Within PET-OMAD-S (machine-learned potential), C3Si2W [P3m1, #156] is found to have an atomic volume of 11 A^3/atom. ordered HgS0.5Te0.5 [P3m1, #156] was studied in r²SCAN+D3(BJ)-ATM+SOC, where its atomic volume equals 30 A^3/atom. RhRu7 [Cmm2, #35] was studied in DFT (PBEsol), where its atomic volume equals 13 A^3/atom. Within DFT (PBEsol), tetragonal zircon BiVO4 [I41/amd] (+1.5% biaxial strain in the (001) plane) is found to have an atomic volume of 15 A^3/atom. In the lab, unstrained BiVO4 (I41/amd) shows a volume of 14.63 Å³/atom (diffraction).